Simulation summary

crystal, space group, system, method, remark, VBM depth below vacuum [eV], experimental value
Ga₂AlSb₃ (gallium aluminum antimonide), Imm2, "(1 0 0) slab, 4.3 Å thick", r2SCAN meta-GGA, -, 5.14, -
Al₂Ga₂Te₂SeS, -, nanosheet, revPBE+D3, doubtful, 4.67, -
In₂NAs(11-20), R3m, 3.9 Å thick, r2SCAN meta-GGA, -, 5.45, -
K₃GaP₂ (potassium gallium phosphide), C2/c, "(1 1 0) slab, 7.3 Å thick", optB88-vdW, -, 3.58, -
Sc₂SeTe₂, R-3m, "nanosheet, 1 monolayer", PBE+D3(BJ), -, 5.10, -
rutile titanium dioxide(1 0 0), -, 9.2 Å thick, DFT-LDA, -, 7.97, "TiO2 (P42/mnm): ionisation energy 7.36 eV (single crystal, (001) face, photoelectron spectroscopy)"
indium(III) bromide, C2/m, "nanosheet, 2 ML", DFT-LDA, -, 7.01, -
indium arsenide, -, "film, in (110) orientation,, ≈9 Å thick, As → Sb substitution at the outermost As sites", DFT (PBE), -, 4.47, -
t-zirconium dioxide(1 0 0), -, 7.2 Å thick, PBE0@PBE, -, 7.61, -
Ga4AlN5, I-4, "(100) surface, 10.6 Å film", DFT (PBE), -, 5.59, -
rock-salt scandium nitride(1 1 0), Fm-3m, 9.5 Å thick, AM05, -, 2.89, -
CdI2-type germanium diiodide, P-3m1, "nanosheet, 1 monolayer", rev-vdW-DF2, -, 6.08, -
GaAl4As5, Cm, "(010) surface, 8.0 Å film", HSE06@PBE, -, 5.71, -
ReAg₂Cl₆ (rhenium silver chloride), R-3, "nanosheet, 2 ML", rev-vdW-DF2, -, 6.34, -
zirconium disulfide(1 0 0), Pca2₁, 6.4 Å thick, DFT-LDA, -, 4.66, "ZrS2 (P-3m1): ionisation energy 6.9 eV (single crystal, (001) face, photoemission threshold)"
BaHCl, -, "(100) film, about 9 Å thick, with Ca for the outermost Ba", RPBE, -, 6.07, -
orthorhombic germanium monosulfide, Pnma, "nanosheet, 3 ML", HSE06@PBE, -, 5.22, "GeS (orthorhombic layered, Pnma): ionisation energy 5.74 eV (XPS)"
GST124, R3m, "nanosheet, 1 monolayer", rev-vdW-DF2, doubtful, 4.74, -
Na3Ag2F5, Immm, "(010) surface, 4.9 Å film", HSE06@PBE, -, 6.77, -
VGe₂Sb(11-20), R3m, 3.6 Å thick, DFT (PBEsol), -, 4.78, -
beta-TaNO(0 0 1), P2₁/c, 7.7 Å thick, r2SCAN meta-GGA, -, 7.17, -
Ga3PAs2, Imm2, "(100) surface, 7.9 Å film", HSE03, -, 5.39, -
ordered In₀.₅Ga₀.₅Sb(11-20), P3m1, 11.1 Å thick, HSE06 hybrid DFT, -, 5.00, -
zinc selenide, -, "film, in (10-10) orientation,, ≈10 Å thick, Se → Te substitution at the outermost Se sites", DFT (PBE), -, 4.79, -